At the GGA-PBE level, tetragonal SnSiO$_{4}$ (space group P$\bar{4}$2$_{1}$m, no. 113) shows a cell length a of 4.525 angstrom, a lattice parameter c of 5.966 angstrom, a volumetric mass density of 5.730 g/cm³, a mean nearest-neighbour (NN) spacing of 1.846 angstrom and a shortest nearest-neighbor distance of 1.805 angstrom.
According to GGA-PBEsol, the (110) surface plane of alpha-copper indium diselenide (4.1 Å thick film) has an electron affinity χ of 4.02 eV. Experiment gives CuInSe2 (I-42d) an electron affinity of 4.6 eV.
At the HSE level, the (110) surface plane of orthorhombic GeSiO$_{4}$ (space group C222$_{1}$, no. 20) (5.1 Å thick film) shows a valence band maximum below the vacuum level of 9.77 eV.
At the GGA-PBEsol level, cubic barium aluminum tantalate (space group Fm$\bar{3}$m, no. 225) shows an atomic volume of 12.6 A^3/atom.
At the GGA-PBEsol level, the (001) surface plane of rutile titanium dioxide (5.9 Å thick film) shows an electron affinity χ of 4.13 eV. Experimentally, TiO2 (rutile, P42/mnm) has an electron affinity of 3.9 eV (approximate).
At the optB88-vdW level, a neutral Si vacancy in orthorhombic MgZnSiO$_{4}$ (space group Imma, no. 74) (28-atom supercell, referenced to the pure elements) (remark: doubtful: it includes the strain energy of another functional's geometry) shows a formation energy E$_{f}$ of 12.33 eV.
According to EAM (force field), the (100) surface plane of monoclinic AlCu (space group C2/m, no. 12) (17.3 Å thick film) has a surface energy σ of 1.21 J m-2.
According to GGA-PBEsol, TiTa2N3 (space group I4/mmm) has an atomic volume of 10.2 A^3/atom.
According to WC, a neutral Sn vacancy in trigonal SnSi$_{2}$Ge$_{3}$ (space group P3m1, no. 156) (simulation box of 24 atoms) has a D(E) averaged from about 0.4 eV below to about 0.4 eV above E$_{F}$ of 0.255 states/eV per atom.
At the r²SCAN level, 2H-silicon carbide shows an atomic volume of 10.3 A^3/atom. Measurements on it find a volume of 10.34 Å³/atom (diffraction).
According to r²SCAN, a neutral Ba vacancy in tetragonal Ba$_{2}$TiPbO$_{6}$ (space group P4mm, no. 99) (simulation box of 30 atoms) has an average nearest-neighbor outward relaxation at the defect site of 0.110 angstrom and a maximum host-atom displacement of 0.333 angstrom.
At the GGA-PBE level, a sheet of Hf3TiSSe7 (space group Cm) (2 layers) shows an electron affinity χ of 5.23 eV.
At the HSE03 level, substitutional Ga on the Si site in wurtzite-derived zinc silicon nitride (25% Ga doping) (remark: doubtful: the k-mesh, or the interpolation on it, may be too coarse) shows a total magnetic moment per cell of 0.109 μB and a highest spin magnetic moment among all atomic sites of 0.023 μB.
According to EAM (force field), the (111) surface plane of bcc niobium (6.7 Å thick film) has a surface energy σ of 2.50 J m-2. Experimentally, Nb (Im-3m) has a mean surface energy of 2.1 J/m² (high temperature, printed temperature unit doubtful).
According to HSE06@PBE, a neutral Se vacancy (site 3 of 4) in rhombohedral MgZn$_{4}$SSe$_{4}$ (space group R3m, no. 160) (simulation box of 30 atoms) has a computed width of the largest electronic gap close to E$_{F}$ of 2.393 eV and a computed highest occupied to lowest unoccupied eigenvalue gap of 2.393 eV.
According to r²SCAN, the (0001) surface plane of rhombohedral BaPb$_{3}$ (space group R$\bar{3}$m, no. 166) (5.7 Å thick film) has a D(E) averaged from about 0.2 eV below to about 0.2 eV above E$_{F}$ of 0.438 states/eV per atom.